DFT results

At the DFT-r2SCAN level, PtZn15O16(021) surface [Cm] (remark: may be polar) shows a surface energy σ of 1.04 J/m².
At the DFT-r2SCAN level, BeTa4B3(112) surface [Pmm2] shows a surface energy σ of 3.63 J/m².
According to DD-RSH-CAM with spin-orbit coupling, Bi2MgO4 [C2/m] has a computed DD-RSH-CAM minimum direct gap minus fundamental gap of 0.50 eV.
According to DFT (LDA), Ti15ScN8 [Imm2] (compare: mixture) has a V_0 (LDA) of 11.90 Å³ per atom and a formation energy in the local density approximation of -1.592 eV/atom.
At the r²SCAN+U level, Mo2MgO4 [Fd-3m] shows a mass density of 5.49 g/cm³ and a formation energy with respect to competing phases of -4 meV per atom.
At the the study of a defect in HSE06 (with r²SCAN+rVV10's lattice and size correction) level, interstitial Ag (Ag_i) in PdSeO3 [C2/m] shows a HSE06 donor charge transition level below the conduction band minimum of 0.65 eV and a deepest defect energy level above the VBM or below the CBM, whichever is closer (DFT-HSE06) of 0.65 eV.
According to DFT-r2SCAN, BiHg2Cs(111) surface [Pnma] (remark: perhaps lowered by a distortion) has a surface energy σ of 0.16 J/m².
At the rev-vdW-DF2 level, rhombohedral Bi2Se3 [R-3m] shows a formation energy of -0.38 eV/atom. In the lab, it shows a formation enthalpy of -33.5 kcal/mol, or -0.291 eV/atom (298 K, high-temperature calorimetry).
At the DFT-HSE06 level, InCu2BSe4 [I-4] shows a net magnetic moment μ of 0.00 μB/atom.
According to DFT-r2SCAN, NaSi2N3 [Cmc21] has a volume of 10.5 Å³ per atom. Measurements on it find a volume of 10.59 Å³/atom (293 K, diffraction).
At the DFT-PBEsol level, TiCo [Pm-3m] shows a modulus of rigidity (G) of 60 GPa and a Young's modulus of elasticity of 162 GPa. In the lab, it shows a shear modulus of 54 GPa and a Young's modulus of 143 GPa.
At the r²SCAN+rVV10 level, orthorhombic BaSi2 shows a formation energy of -0.47 eV/atom. Measurements on BaSi2 (Pnma) find a formation enthalpy of -140 kJ/mol, or -0.484 eV/atom (powder, Knudsen effusion vapour pressures).
According to DFT-r2SCAN, Ag3La3Sb4 [I-43d] has a computed VBM–CBM gap of 0.68 eV.
At the DFT-r2SCAN level, Ni2MgLa2(201) surface [P4/mbm] (no spin) shows a surface energy σ of 0.92 J/m².
At the r²SCAN+rVV10 level, Ag3SmTe3 [R-3] (remark: 4f moments left out) shows a net magnetic moment μ of 0.00 μB/atom.
At the DFT-r2SCAN level, paraelectric NbLiO3 shows a bulk modulus B_0 of 159 GPa. When NbLiO3 (R3c) is measured, the bulk modulus is 115.4 GPa (single crystal, 298 K, constant E, Reuss value from measured single-crystal elastic constants).